| Compound | Symmetry | Case | Theory | Remark | Result | experiment |
|---|---|---|---|---|---|---|
| K2CeTe3O12 | R-3m | - | DFT (r2SCAN) | - | volume 16.2 Å3/atom | - |
| Sr$_{3}$MgTa$_{2}$O$_{9}$ | P-3m1 | - | DFT (r2SCAN) | - | E$_{f}$ -3.31 eV atom⁻¹ | - |
| Ba$_{3}$CrO$_{6}$ | Cmc2$_{1}$ | - | DFT (r2SCAN) | - | bulk modulus K 37 GPa | - |
| Y$_{2}$Mo$_{3}$Si$_{4}$ | P2$_{1}$/c | - | DFT (r2SCAN) | - | bulk modulus K 164 GPa | - |
| Mg$_{3}$NiO$_{4}$ | Pm-3m | - | r2SCANh | - | magnetic moment 0.00 μB per atom | - |
| SiP | C2/m | - | r2SCAN+rVV10 | - | volume 20.7 Å3/atom | SiP (Cmc21): volume = 20.64 Å³/atom (293 K, diffraction) |
| Mn$_{5}$Ga$_{2}$Si | I4/mmm | - | DFT (r2SCAN) | the magnetic order is undecided | largest atomic magnetic moment 3.53 μ_B; spontaneous magnetization 0.76 T; spin polarization ratio at the Fermi energy (absolute value) 20 %; energy advantage of parallel spin alignment over the best alternative arrangement -59 meV per magnetic atom | - |
| Mn$_{2}$CoGe(100) | Imm2 | - | DFT (r2SCAN) | - | work function 3.89 eV | - |
| K$_{2}$Pb$_{2}$O$_{3}$(310) | I2$_{1}$3 | - | r2SCAN+rVV10 | - | specific surface energy 0.58 J/m^2 | - |
| rock-salt YP | Fm-3m | - | DFT (r2SCAN) | - | mass per unit volume 4.34 g cm⁻³; E$_{coh}$ per atom 5.64 eV atom⁻¹; total density of states (TDOS) at E$_{F}$ 0.072 per eV per atom | density = 4.32 g/cm³ (X-ray), cohesive energy = 1051 kJ/mol (heats of formation) |
| CrTaO$_{4}$(100) | I4$_{1}$md | - | DFT (r2SCAN) | - | specific surface energy 1.15 J/m^2 | - |
| Ta2VO6 | P42/mnm | - | r2SCAN+U | - | volume 11.6 Å3/atom | volume = 11.05 Å³/atom (diffraction) |
| anti-Ruddlesden-Popper Sr$_{4}$Sb$_{2}$O | - | - | r2SCAN+rVV10 | - | shear modulus μ 32 GPa; Young's modulus (Y) 78 GPa | - |
| Ca2CuIn3 | Cm | - | the RPA on formation and cohesion (on r2SCAN's orbitals) | from fcc In | RPA energy of formation ΔE$_{f}$ -0.36 eV atom⁻¹ | - |
| NaCo(SO4)2 | C2/m | NSP calculation | r2SCAN+rVV10 | - | mass per unit volume 3.43 g cm⁻³; E$_{coh}$ per atom 4.49 eV atom⁻¹ | - |
| Hf$_{5}$Co(010) | Cmcm | non-spin-polarized | DFT (r2SCAN) | - | work function 3.61 eV | - |